Simulation summary

Within HSE06, Ca18Ga17AlSe18S27 (P3m1) is found to have a calculated bandgap energy of 1.93 eV. Within r2SCAN, orthorhombic Cs₂NiAs₂ (Cmcm) is found to have a calculated bandgap energy of 0.61 eV. trigonal SrNiTeO₆ (P312) was studied in HSE06, where its calculated bandgap energy equals 3.22 eV. Within DD-r2SCANH with spin-orbit coupling, C3AsN3F8 (C2/c) is found to have a calculated bandgap energy of 9.36 eV. rhombohedral MgZnTeSe (R3m) was studied in HSE06, where its calculated bandgap energy equals 2.48 eV. cubic Al₈SbAs₇ (F-43m) was studied in DD-r2SCANH with spin-orbit coupling, where its calculated bandgap energy equals 1.76 eV. monoclinic TlNbO₄ (P2/c) was studied in HSE06, where its calculated bandgap energy equals 3.56 eV. Within HSE06, Cr3BO6 (Pnma) is found to have a calculated bandgap energy of 4.20 eV. orthorhombic InAsSe₃ (Cmc2₁) was studied in r2SCAN+rVV10, where its calculated bandgap energy equals 0.94 eV. orthorhombic CaBiCrO₅ (Pbca) was studied in r2SCAN, where its calculated bandgap energy equals 0.28 eV. Within GW (G0W0@r2SCAN), K2SmF5 (Pnma) (remark: 4f levels left out) is found to have a calculated bandgap energy of 11.28 eV. hexagonal Hf₁₀In₃Sb₃ (P-62m) was studied in r2SCAN+rVV10, where its calculated bandgap energy equals 0.00 eV. monoclinic Mg₃SeS₂ (Cc) was studied in HSE06, where its calculated bandgap energy equals 4.14 eV. tetragonal LaCoSi (P4/nmm) was studied in r2SCAN+rVV10, where its calculated bandgap energy equals 0.00 eV. Ca2ZnN2 (I4/mmm) was studied in HSE06, where its calculated bandgap energy equals 1.67 eV. In the lab, Ca2ZnN2 (I4/mmm) shows a band gap of 1.6 eV (crystalline Ca2ZnN2, powder). clinopyroxene NaScGe₂O₆ was studied in HSE06, where its calculated bandgap energy equals 5.58 eV. Nd4GeS3 (I4/mmm) was studied in r2SCAN+rVV10 (remark: 4f levels left out), where its calculated bandgap energy equals 0.00 eV. Within r2SCAN, monoclinic TiTa₂Nb₂ (C2/m) is found to have a calculated bandgap energy of 0.00 eV. Within HSE06, monoclinic CaY₂Te₄ (P2/m) is found to have a calculated bandgap energy of 1.23 eV. KHg2-type SrAl₂ was studied in r2SCAN, where its calculated bandgap energy equals 0.00 eV. Within DD-r2SCANH with spin-orbit coupling, tetragonal MgCdZn₂Te₄ (I-4) is found to have a calculated bandgap energy of 2.42 eV. Within HSE06, cubic AgIr₂S₄ (Fd-3m) is found to have a calculated bandgap energy of 0.00 eV. monoclinic HfNb₆Mo₂ (C2/m) was studied in r2SCAN, where its calculated bandgap energy equals 0.00 eV. Within r2SCAN0, triclinic Sr₁₆MoSi₇O₃₂ (P1) is found to have a calculated bandgap energy of 4.18 eV. Within HSE06, cubic KYRuH₆ (F-43m) is found to have a calculated bandgap energy of 3.67 eV. orthorhombic RbAgO₂ (Cmcm) was studied in HSE06, where its calculated bandgap energy equals 2.75 eV. Within r2SCAN+U+rVV10, monoclinic nickel tungstate (NiWO₄) (P2₁/c) is found to have a calculated bandgap energy of 1.25 eV. Experiment gives NiWO4 (wolframite, P2/c) a band gap of 2.97 eV. Within an optimally tuned hybrid with spin-orbit coupling, trigonal BaCu₂GeSe₄ (P3₁21) is found to have a calculated bandgap energy of 1.95 eV. As measured, it has a band gap of 1.88 eV (powder). tetragonal BaMgPF (P4/nmm) was studied in HSE06, where its calculated bandgap energy equals 2.46 eV. Within HSE06, orthorhombic RbZnScSe₃ (Cmcm) is found to have a calculated bandgap energy of 2.63 eV. monoclinic AgPdZr₂F₁₁ (C2/m) was studied in HSE06, where its calculated bandgap energy equals 3.16 eV. monoclinic silver dimolybdate was studied in r2SCAN, where its calculated bandgap energy equals 2.14 eV. Measurements on Ag2Mo2O7 (P-1) find a band gap of 2.63 eV (diffuse reflectance).